| compound | space group | system | experimental value | theory | remark | result |
|---|---|---|---|---|---|---|
| Mg4SnSe5 | R-3m | +1.12% shear strain between [0001] and [11-20] | - | r2SCAN | - | direction-averaged hole mass mh (harmonic mean) 0.663 m_0; energy relative to the unstrained structure 0.368 meV/atom; shear stress 0.480 GPa |
| tetragonal CaTiNb₂O₈ | I-4m2 | - | - | HSE06 | - | V/N 12.9 Å³ per atom |
| tetragonal Pd₅Ag₂Te | I4mm | under uniaxial strain of +2.4% in the [001] direction, other dimensions fixed | - | PBEsol | - | density of states N(E) averaged over approximately EF ± 0.2 eV 0.512 states/eV per atom; energy relative to the unstrained structure 5.559 meV/atom; axial stress under uniaxial loading (tensile positive) 4.417 GPa |
| hexagonal SnSi₂ | P6₄22 | - | - | PBEsol | - | reflectivity at 589 nm 86.12 %; refractive index at 589 nm 1.817; 589 nm extinction coefficient 6.664; refractive index at 193 nm 0.267 |
| orthorhombic MnFe₈Pt₂Pd | Amm2 | [001]–[010] shear strain: +4.5% | - | HSE06 | not the ground state; doubtful: the cells may differ in a second way, such as a distortion that only some of them made, so their differences needn't come from the stated change | density of states N(E) averaged over approximately EF ± 0.4 eV 0.352 states/eV per atom |
| CsCl-type YSb | Pm-3m | - | YSb (Fm-3m): volume 29.28 Å³/atom (diffraction) | PET-MAD-S 1.6 (machine-learned potential) | - | V/N 27.6 Å³ per atom |
| LuGe3 | Cmcm | - | - | r2SCAN | - | density of states N(E) averaged over approximately EF ± 0.2 eV 0.290 states/eV per atom; GH 61.60 GPa; E_Hill 148.4 GPa; VRH Poisson's ratio 0.204; polycrystalline P-wave velocity 4.463 km/s; transverse sound velocity vt of the polycrystalline aggregate 2.721 km/s |
| rhombohedral Sr₂NaO₂I | R-3m | using the Sr₂AgO₂I cell parameters | - | PBEsol | - | second-order elastic constant C11 83.23 GPa; second-order elastic constant C12 35.52 GPa; second-order elastic constant C13 34.50 GPa; second-order elastic constant C33 93.70 GPa; second-order elastic constant C44 -2.22 GPa |
| Pd2PtHg2O8 | C2/m | - | - | MACE-MPA-0 (machine-learned potential) | - | bulk modulus B 94 GPa |
| AuInS2 | P42/m | +0.5% biaxial strain in the (001) plane | - | CHGNet 0.3.0 (machine-learned potential) | - | energy relative to the unstrained structure 0.051 meV/atom; ⟨σ∥⟩ (tension positive) 0.046 GPa |
| Li7Nb12S24 | P-1 | - | - | SG4 | - | density of states N(E) averaged over approximately EF ± 0.4 eV 0.377 states/eV per atom |
| tetragonal TaRuCo₂ | I4/mmm | - | - | r2SCAN | - | density of states N(E) averaged over approximately EF ± 0.2 eV 0.713 states/eV per atom; ⟨vF⟩ 3.330 10⁵ m/s |
| triclinic Cu₂ZnCdGa₂S₆ | P1 | (001) in-plane biaxial strain of +1.2% | - | r²SCAN+D3(BJ) | - | V/N 19.8 Å³ per atom |
| rhombohedral MgIn₄Sb₄S | R3m | - | - | PET-OMat-S (machine-learned potential) | - | second-order elastic constant C44 13.48 GPa; VRH Poisson's ratio 0.314; polycrystalline P-wave velocity 3.482 km/s; transverse sound velocity vt of the polycrystalline aggregate 1.814 km/s; ΘD (elastic) 186.3 K |
| orthorhombic SO₂ | Aea2 | - | volume 18.45 Å³/atom (143 K, diffraction) | LDA | - | V/N 13.9 Å³ per atom |
| tetragonal MnPtCu₂ | P4/mmm | pressure: 2.5 GPa | - | PBEsol | - | net magnetic moment μ 1.12 μB per atom |
| cubic AgTlRuF₆ | F-43m | - | - | r2SCAN | - | near-EF spin polarization -100 %; maximum atom-resolved spin moment 1.533 μ_B |
| monoclinic Ta₄Te₇S | Pm | (001) in-plane biaxial strain of +3% | - | TASK | - | density of states N(E) averaged over approximately EF ± 0.4 eV 0.463 states/eV per atom |
| rhombohedral Ga₄C₃ | R-3m | - | - | SevenNet-0 (machine-learned potential) | - | second-order elastic constant C44 60.40 GPa; VRH Poisson's ratio 0.311; polycrystalline P-wave velocity 6.566 km/s; transverse sound velocity vt of the polycrystalline aggregate 3.438 km/s; ΘD (elastic) 487.9 K |
| orthorhombic AuAgPdSn | Ama2 | - | - | PET-OMAD-S (machine-learned potential) | - | lowest optical-branch frequency at the BZ center (negative for an imaginary mode) 33.41 1/cm |
| C7H10NO5P | P-1 | at 2 GPa | - | r²SCAN+D3(BJ)-ATM | - | theoretical direct band gap 3.734 eV |
| trigonal SrTlO₆I | P312 | - | - | HSE06 | doubtful: two programs disagree under PBEsol | formation energy -1.13 eV atom⁻¹ |
| tetragonal Al₇PSb₆ | I-4m2 | +0.5% axial strain in the [100] direction | - | PBEsol | - | theoretical direct band gap 0.752 eV |
| Ca2PdH4 | I4/mmm | - | - | LDA | - | formation energy -0.70 eV atom⁻¹ |